Simulation summary

Q: What does DFT (LDA) give for cubic LiNbF6 (lithium hexafluoroniobate) (#225) (remark: doubtful)?
A: The conduction-band effective mass is 4.41 m₀.

Q: What does PET-MAD-S 1.6 (machine-learned potential) give for cubic SnAuPdSc (#216)?
A: The shear modulus (VRH average) is 16.20 GPa, the aggregate Young's modulus Y (VRH) is 46.12 GPa, the elastic tensor component C11 is 102.9 GPa, the elastic tensor component C12 is 99.08 GPa, the elastic tensor component C44 is 45.17 GPa and the Poisson's ratio from the Hill-averaged bulk and shear moduli is 0.423.

Q: What does DFT-PBEsol give for tetragonal PtNiMo2Ti8 (#139) (under biaxial strain of -0.75% in the (100) plane) (remark: without LO-TO splitting)?
A: The highest-frequency Γ mode without LO–TO splitting is 297 cm-1.

Task: estimate the hybrid DFT (HSE06) result for tetragonal Ag8TaSc (#83) (remark: without LO-TO splitting).
Answer: highest-frequency Γ mode without LO–TO splitting 210 cm-1

As measured, YOCl (P4/nmm) has a volume of 16.75 Å³/atom (diffraction).
Q: What does optPBE-vdW give for rhombohedral YOCl (yttrium oxide chloride) (#166)?
A: The V/N is 19.8 Å3/atom.

Task: estimate the PET-OMat-S (machine-learned potential) result for V3Zn6AlGa2 (C2/m).
Answer: bulk elastic modulus 113 GPa

Q: What does hybrid DFT (HSE06) give for orthorhombic RuHf2N3 (#71)?
A: The Debye temperature derived from elastic moduli is 465.0 K.

Q: What does B3LYP give for Al3NbO7 (Cmcm)?
A: The calculated band gap E_g is 2.78 eV.

Q: What does evGW@r²SCAN give for tetragonal PtCs2H2 (#139)?
A: The calculated band gap E_g is 3.07 eV.

Q: What does SOGGA give for tetragonal Ga2Se3 (gallium sesquiselenide) (#109) (under biaxial strain of +2.4% in the (001) plane)?
A: The static dielectric constant ε_0 is 8.9.

Task: estimate the hybrid DFT (HSE06) result for tetragonal LiAg9 (#123) (remark: doubtful: it relaxed to a cell whose proportions differ from the given one's by over 8%).
Answer: heat of formation -0.03 eV atom⁻¹

Task: estimate the DFT-PBEsol result for trigonal In2Al2AsBi3 (#156).
Answer: bulk elastic modulus 43 GPa

Q: What does SCAN give for orthorhombic Ti3CN2 (#71)?
A: The calculated band gap E_g is 0.00 eV.

Q: What does PET-OMat-S (machine-learned potential) give for HfV2N (P4/nmm)?
A: The elastic tensor component C44 is 52.97 GPa, the Poisson's ratio from the Hill-averaged bulk and shear moduli is 0.321, the longitudinal wave speed c_L in a polycrystal is 5.714 km s⁻¹, the polycrystalline shear wave velocity is 2.931 km s⁻¹ and the Debye temperature derived from elastic moduli is 416.9 K.

Task: estimate the DFT (r2SCAN) result for trigonal ordered Rb0.5K2.5P (#156) (under biaxial strain of +0.75% in the (0001) plane) (remark: without LO-TO splitting).
Answer: highest-frequency Γ mode without LO–TO splitting 175 cm-1

Q: What does DFT (r2SCAN) give for orthorhombic Nb4SiCN2 (#25)?
A: The calculated band gap E_g is 0.00 eV.

Task: estimate the DFT (r2SCAN) result for orthorhombic ordered Mg0.25Zn0.75Te (#38).
Answer: lowest zone-center optical phonon frequency (negative if imaginary) 12.56 cm-1

Task: estimate the DFT-PBEsol result for orthorhombic AuLaS2 (#58) (remark: without LO-TO splitting).
Answer: highest-frequency Γ mode without LO–TO splitting 338 cm-1

Task: estimate the TM result for rhombohedral KTaF6 (potassium hexafluorotantalate(V)) (#148).
Answer: V/N 23.2 Å3/atom

Q: What does optB88-vdW give for trigonal KGeO6I (#149) (+2.4% strain applied along the [1-100] axis)?
A: The V/N is 15.5 Å3/atom.

Task: estimate the DFT-PBEsol result for tetragonal W3Ta (#123).
Answer: phonon-limited in-plane resistivity ρ_ab at room temperature 3.838 micro-ohm cm, phonon-limited resistivity along the c axis at room temperature 3.890 micro-ohm cm, electron-phonon interaction constant lambda 0.187 and electronic mean free path ℓ at room temperature 25.73 nm

Task: estimate the hybrid DFT (HSE06) result for monoclinic SnSr2S4 (#11).
Answer: conduction-band effective mass 0.40 m₀

Task: estimate the RS-DDH+SOC result for CaBiS2Br (C2/m) (+3% biaxial strain in the (010) plane, other dimensions held).
Answer: calculated direct gap E_g,dir 2.709 eV

Task: estimate the hybrid DFT (HSE06) result for Y2CuZnAs2O2 (P-4m2) (+1.6% biaxial strain in the (110) plane).
Answer: N(E) within ~0.2 eV of E_F 0.148 states/eV per atom, elastic strain energy 4.163 meV atom⁻¹ and ⟨σ_∥⟩ (tension positive) 2.345 GPa

Task: estimate the EAM (force field) result for full-Heusler TaFe2Al (Fm-3m) (+0.8% biaxial strain in the (110) plane).
Answer: elastic strain energy 1.114 meV atom⁻¹ and ⟨σ_∥⟩ (tension positive) 1.600 GPa

Q: What does AM05 give for trigonal Zn2CaBaGe2 (#164)?
A: The V/N is 23.7 Å3/atom.

Q: What does WC give for Cs2RbAsF6 (Fm-3m) (+1.6% uniaxial strain along [110])?
A: The elastic strain energy is 0.129 meV atom⁻¹ and the uniaxial tensile stress (negative in compression) is 0.150 GPa.

Task: estimate the PET-OMat-S (machine-learned potential) result for tetragonal Al4NiCuRh6 (#139) (-2.25% biaxial (100) strain at constant perpendicular cell length).
Answer: lowest zone-center optical phonon frequency (negative if imaginary) 74.37 cm-1

Q: What does OFR2 give for In2Al4P3As3 (P3m1)?
A: The conduction-band effective mass is 0.37 m₀.

Task: estimate the PET-OMat-S (machine-learned potential) result for rhombohedral ZnSiAs2 (zinc silicon diarsenide) (#160) (P = 3 GPa).
Answer: lowest zone-center optical phonon frequency (negative if imaginary) 53.10 cm-1

Task: estimate the PET-OMAD-S (machine-learned potential) result for trigonal AlGa4ScN6 (#156).
Answer: lowest zone-center optical phonon frequency (negative if imaginary) 62.12 cm-1

Q: What does DFT (r2SCAN) give for orthorhombic Rh5W3 (#38) (P = 1.5 GPa)?
A: The longest center-to-vertex distance in the W coordination polyhedron is 2.805 Å and the volumetric change is -0.477 %.